r²SCAN+rVV10 gives rhombohedral Y8AsTe4Se3 (R-3m) a volume of 26.4 Å³ per atom.

r2SCAN meta-GGA gives cubic Ti6Ru7Al16 (Fm-3m) a volume of 15.2 Å³ per atom.

r²SCAN+rVV10 predicts that Rb2HgSiTe4 (I-42m) has a volume of 34.6 Å³ per atom.

r2SCAN meta-GGA predicts that monoclinic V2Co4Ni3 (C2/m) has a volume of 11.0 Å³ per atom.

r2SCAN meta-GGA predicts that tetragonal Ti3Ag2 (I4/mmm) has a volume of 17.1 Å³ per atom.

r2SCAN meta-GGA predicts that hexagonal Ca3AgIn3Si2 (P-62m) has a volume of 23.3 Å³ per atom.

r2SCAN meta-GGA predicts that monoclinic Ba3Zn8Ga3 (C2/m) has a volume of 22.5 Å³ per atom.

r2SCAN meta-GGA predicts that tetragonal CuMg30ZnO32 (P4/mmm) has a volume of 9.3 Å³ per atom.

r2SCAN meta-GGA gives Ca2MgIrO6 (C2/m) a volume of 11.5 Å³ per atom.

r2SCAN meta-GGA gives rhombohedral SrPd2In (R-3m) a volume of 24.0 Å³ per atom.

r²SCAN+rVV10 gives Ba4TiAs4 (P42/nmc) a volume of 33.9 Å³ per atom. In experiments on Ba4TiAs4 (P-43n), the volume is 33.94 Å³/atom (diffraction).

r2SCAN meta-GGA gives Ag2InSn (P4/mmm) a volume of 21.1 Å³ per atom.

r2SCAN meta-GGA predicts that TaFeNi14 (P4/mmm) has a volume of 11.0 Å³ per atom.

r²SCAN+rVV10 predicts that TlHoGeCl6 (P312) has a volume of 30.3 Å³ per atom.

r2SCAN meta-GGA gives LaGa4Am3O12 (Pm) a volume of 11.6 Å³ per atom.

r²SCAN+rVV10 predicts that rhombohedral CsYIn2Br6 (R3) has a volume of 38.0 Å³ per atom.